Formula	Symmetry	Case	Method	Remark	Result	lab value
tetragonal Ti₂SrBaO₆	P4/mmm	+3% shear strain between [110] and [001]	DFT-PBEsol	doubtful: the result may have an error that comes from the set-up or the analysis	electron effective mass m* 0.56 m_0	-
tetragonal KHF₂	-	-0.75% uniaxial strain along [100]	DFT-PBE	-	atomic volume 14.2 Å^3/atom	unstrained KHF2 (I4/mcm): volume 13.68 Å³/atom (diffraction)